Calculated properties

r2SCAN predicts that Ag2MgCl2I2 in I4/mmm (at 1.5 GPa) has a theoretical band gap of 2.05 eV.

SevenNet-l3i5 (machine-learned potential) predicts that TlUF6 in R-3 has an average volume per atom of 19.4 Å3/atom.

LDA gives Y2GaAl4Si in Amm2 (+1.5% biaxial strain in the (001) plane, other dimensions held) a theoretical band gap of 0.00 eV.

MGGAC predicts that Sb4Se4TeS in C2/m has a theoretical band gap of 0.39 eV.

r2SCAN gives Re4Fe7RhSi4 in P-43m an elastic modulus C44 of 119.8 GPa, a largest local spin magnetic moment μ_spin of 1.697 μ_B and a ν (Hill average) of 0.391.

PET-OMat-S (machine-learned potential) gives Pt4In in Imma a frequency of the lowest Γ-point optical mode (negative values denote imaginary frequencies) of 24.79 cm⁻¹.

LDA predicts that Y2O in P-3m1 (remark: doubtful: it includes the strain energy of another functional's geometry) has an E_form of -2.08 eV per atom.

PBEsol gives Lu2Fe17 in R-3m a crystal density of 9.319 g/cm3, a mean nearest-neighbor separation of 2.405 Å, an a of 8.144 Å, a c of 12.09 Å and an average nearest-neighbor distance at the 19-coordinate Lu site of 3.005 Å. In experiments on Lu2Fe17 (Th2Ni17 type, P63/mmc), the density is 8.536 g/cm³ (X-ray density).

HSE06 predicts that Cu3AgTiTe4 in I222 (-1.6% biaxial strain in the (001) plane) has a theoretical band gap of 1.43 eV.

r2SCAN predicts that PtCuAl in Imma (at 2.5 GPa) has an a of 4.691 Å, a lattice parameter b of 5.169 Å, a c of 6.539 Å, a crystal density of 11.96 g/cm3, a mean nearest-neighbor separation of 2.482 Å and a shortest Pt–neighbor distance in the first coordination shell of 2.709 Å.

MS2 predicts that SrAu2GeS2Se2 in P2_12_12 (P21212 order with 54% unlike pairs) (remark: doubtful: it includes the strain energy of another functional's geometry) has a configurational energy (C2 ordering taken as zero) of -4.959 meV/atom.

PET-OMAD-S (machine-learned potential) gives SrMoWS6 in C2 an average volume per atom of 23.0 Å3/atom.

AFQMC gives CsCl-type CaO a bulk modulus of 120 GPa. As measured, it has a bulk modulus of 130 GPa (B2, 298 K, high-pressure phase, extrapolated to zero pressure, X-ray compression).

PBEsol gives TaTiCo2 in Pmmm (P4/mmm order) an average volume per atom of 13.2 Å3/atom.

SevenNet-0 (machine-learned potential) predicts that Sr3Ga3Si2SbO14 in P321 (remark: without LO-TO splitting) has a highest-frequency Γ mode without LO–TO splitting of 959 cm⁻¹.

MACE-MPA-0 (machine-learned potential) gives Hf4WN4 in I4/m an average volume per atom of 12.4 Å3/atom.

LDA+SOC gives Heusler TiCo2Al in Fm-3m a N(E) within ~0.2 eV of EF of 0.787 states/eV per atom, a largest local spin magnetic moment μ_spin of 0.343 μ_B and a largest magnitude of the atomic orbital moment μL of 0.007 μ_B. In experiments on it, the ordered moment is 0.35 μB (for Co).

OFR2 gives NbW2CrN2 in P4mm an E_form of -0.57 eV per atom.

PBEsol predicts that Sc3Cu4 in I4/mmm has an elastic modulus C13 of 73.71 GPa, an elastic modulus C33 of 115.4 GPa, an elastic modulus C44 of 56.20 GPa, a largest local spin magnetic moment μ_spin of 0.197 μ_B, a ν (Hill average) of 0.312 and a speed of sound (longitudinal, polycrystalline) of 5.008 km/s.

EAM (force field) predicts that CoNi2 in P-3m1 has a bulk modulus of 180 GPa.

HSE06 predicts that Co3Ni3Cu in Cm (on the lattice of Co3Pt3Cu) has a N(E) within ~0.2 eV of EF of 0.260 states/eV per atom, a spin polarization near the Fermi level of -14.04 % and a largest local spin magnetic moment μ_spin of 2.416 μ_B.

G0W0+BSE gives LiAgCrO4 in I-4 (+3.6% uniaxial strain along [001]) a binding energy of the first direct exciton of 1.505 eV, a lowest optically allowed excitonic transition energy of 3.314 eV, a photon energy at which the absorption coefficient reaches 10 μm⁻¹ of 3.438 eV, a spectral reflectance at 589 nm of 10.03 % and an optical constant n at 589 nm of 1.927.

r2SCAN predicts that CoNi3 in P-6m2 (+1.5% biaxial strain in the (0001) plane, other dimensions held) has a mean nearest-neighbor separation of 2.474 Å, a shortest Ni–neighbor distance in the first coordination shell of 2.468 Å and a maximum first-shell Ni–neighbour separation r_max of 2.497 Å.

HSE06 gives CaMg2CdTe3Se in Cmcm an E_form of -1.07 eV per atom.